Simulation summary

Compound & Symmetry & System & measured & Functional & Remark & Calculated band gap [eV] \\
\hline
Rb2PdF6 & Fm-3m & (111) surface, 4.9 Å film & - & DFT (PBEsol) & - & 2.41 \\
hexagonal AsFr$_3$(0001) & P6$_3$/mmc, hexagonal & 17.0 Å thick film & - & r2SCAN+D3(BJ)+SOC & - & 0.00 \\
rhombohedral Ba$_2$GeNi(11-20) & R3m, rhombohedral & 4.3 Å thick film & - & r2SCAN meta-GGA & - & 0.00 \\
orthorhombic Ba$_3$O$_4$Sr & Amm2, orthorhombic & - & - & optPBE-vdW & - & 1.78 \\
cubic H$_4$KNa$_3$ & Pm-3m, cubic & - & - & GW (G0W0@PBE) & - & 5.16 \\
rhombohedral HfN$_2$Ti(11-20) & R-3m, rhombohedral & 4.6 Å thick film & - & HSE06 hybrid DFT & - & 0.00 \\
orthorhombic InMg$_5$(100) & Amm2, orthorhombic & 8.1 Å thick film & - & HSE03 & - & 0.00 \\
orthorhombic HfMo$_2$N$_2$Ti & Imma, orthorhombic & - & - & DFT-LDA & - & 0.00 \\
orthorhombic lithium hydrogen selenide (LiHSe) & Ama2, orthorhombic & - & - & B3PW91 & - & 4.07 \\
triclinic Ag$_2$GeHgSSe$_2$Te & P1, triclinic & - & - & CAM-B3LYP & doubtful & 2.95 \\
hexagonal Au$_2$Bi$_3$ & P6$_3$/mmc, hexagonal & - & - & DFT-LDA & - & 0.00 \\
Ba2TaS2Se2 & I4/mmm & (100) surface, 11.9 Å film & - & HSE06 hybrid DFT & - & 0.00 \\
rhombohedral zirconium diselenide (ZrSe$_2$) & R-3m, rhombohedral & sheet, 2L & ZrSe2 (P-3m1): band gap 1.1 eV (film, doped, 1 layer, 300 K, ARPES) & vdW-DF-cx & - & 0.43 \\
monoclinic F$_4$HNa$_5$ & C2/m, monoclinic & - & - & mBJ & - & 9.66 \\
HfTi3C4 & Cmce & - & - & r2SCAN meta-GGA & - & 0.00 \\
cubic IrLiSnTi & F-43m, cubic & - & - & HSE06 hybrid DFT & - & 1.79 \\
orthorhombic Ag$_5$AuCu$_{10}$ & Immm, orthorhombic & - & - & r2SCAN meta-GGA & - & 0.00 \\
tetragonal NiPt$_2$Zn & I4/mmm, tetragonal & - & - & HSE06 hybrid DFT & - & 0.00 \\
tetragonal AuIn$_4$Ti$_5$(101) & P4/mmm, tetragonal & 11.7 Å thick film & - & DFT-LDA & - & 0.00 \\
tetragonal Ba$_2$La$_4$O$_2$Sb$_3$(101) & I4/mmm, tetragonal & 4.8 Å thick film & - & WC & - & 0.00 \\
monoclinic Au$_6$Hf$_2$Ru(001) & C2/m, monoclinic & 18.5 Å thick film & - & HSE06 hybrid DFT & - & 0.00 \\
tetragonal InTi$_8$(001) & I4/mmm, tetragonal & 3.9 Å thick film & - & SG4 & - & 0.00 \\
trigonal Ga$_2$Si$_2$Sr & P-3m1, trigonal & - & - & sX-LDA & - & 0.00 \\
BaSr4Ca & P4/mmm & (110) surface, 13.3 Å film & - & HSEsol & - & 0.00 \\